orthorhombic Ga3AlAs2Sb2 in Pmm2 / M06 / calculated smallest valence-to-conduction band gap at the same k-point 1.465 eV
rhombohedral Zr3N2 in R-3m, -1.2% uniaxial deformation along [1-100] / PBEsol (remark: without LO-TO splitting) / highest phonon wavenumber at q = 0 (without LO–TO splitting) 501 cm^-1
ScAl3N4 in Amm2, +2% biaxial strain in the (010) plane / TASK / calculated smallest valence-to-conduction band gap at the same k-point 4.361 eV
orthorhombic Mg4ZnS4Te in Imm2 / PBEsol (remark: without LO-TO splitting) / highest phonon wavenumber at q = 0 (without LO–TO splitting) 378 cm^-1
tetragonal Rh5CuAl4 in P4/mmm / PET-OMat-S (machine-learned potential) / incompressibility 188 GPa
monoclinic MgGeP2O8 in C2/m, +2% axial strain along [001] at fixed cross-section / HSE06 / calculated band gap E_g 5.50 eV
monoclinic potassium nitrite in C2 / GAM / low-frequency dielectric constant 4.8; vs expt.: KNO2 (phase not stated): static permittivity = 25 (305 K)
tetragonal ScPtPd2 in P4/mmm, under 10 GPa / r2SCAN / volume per atom 14.9 A^3/atom
HfTa2C3 in P-3m1 / PBEsol / calculated band gap E_g 0.00 eV
trigonal Hf3S2Se2Te2 in P3m1 / r2SCAN+D3(BJ) / density of states within about 0.2 eV of the Fermi energy 0.157 states/eV per atom
tetragonal La2InNiB2N2 in P-4m2 / SCAN / volume per atom 14.5 A^3/atom
orthorhombic B2NP in Pmn21, -2.25% uniaxial deformation along [010] / PBEsol (remark: without LO-TO splitting) / highest phonon wavenumber at q = 0 (without LO–TO splitting) 1035 cm^-1
tetragonal Nb2Ta2GeSi in P4mm / MACE-MPA-0 (machine-learned potential) / heat of formation -0.39 eV atom⁻¹
orthorhombic In2Ga4AlSb7 in Imm2 / PBEsol / calculated band gap E_g 0.00 eV
orthorhombic Mg3La3Cu2AuZn3 in Imm2 / HSE06 / calculated band gap E_g 0.00 eV
tetragonal LiAgB2Se4 in I-4 / DD-r2SCANH / calculated smallest valence-to-conduction band gap at the same k-point 3.257 eV
monoclinic FrAu2CuTe2 in C2/m / PBEsol+SOC / calculated smallest valence-to-conduction band gap at the same k-point 0.816 eV
cubic RuCuP in F-43m, at the lattice parameters of RuPdP / HSE12 / density of states within about 0.2 eV of the Fermi energy 0.387 states/eV per atom / mean carrier speed at the Fermi energy 7.913 10⁵ m/s
Sc2GaCu3O6 in C2/m / PET-MAD-S 1.6 (machine-learned potential) / incompressibility 150 GPa
trigonal Rh4S3OCl4 in P3m1 / PBEsol (remark: doubtful: it includes the strain energy of another functional's geometry) / heat of formation -0.61 eV atom⁻¹
nickel orthosilicate spinel, -0.8% equibiaxial strain in (110) / HSE06 / lowest optical phonon frequency at Γ (imaginary shown as negative) 166.5 cm^-1
cubic ZrAuCuAl in F-43m / HSE06 / incompressibility 141 GPa
tetragonal BaCaLa2Rh in P4/mmm / PBEsol / incompressibility 33 GPa
cubic indium nitride, -1% uniaxial deformation along [110] / LDA / volume per atom 15.1 A^3/atom; vs expt.: unstrained InN (P63mc): volume = 15.39 Å³/atom (diffraction)